DFT results

Al in #213 by r2SCAN+D4 => volume 16.2 Å³/atom [measured: Al (Fm-3m): volume = 16.60 Å³/atom (diffraction)]
Mo2Zr3HfGe4 in #38 by PET-OMat-S (machine-learned potential) => volume 17.9 Å³/atom
Y2HfO5 in Cmcm by MACE-MPA-0 (machine-learned potential) => volume 15.9 Å³/atom
Pt2SSe3 in #11 by r2SCAN+D3(BJ) => volume 20.6 Å³/atom
ReTl2Cl2Br4 in #12 by PBEsol (remark: not the ground state) => volume 28.2 Å³/atom
BiGaSr in #62 by r2SCAN+SOC => volume 32.3 Å³/atom
Ca2Pd6Ga in C2/m by r²SCAN => volume 18.0 Å³/atom
Ni9Ca2Sr in #166 by PBEsol => volume 14.2 Å³/atom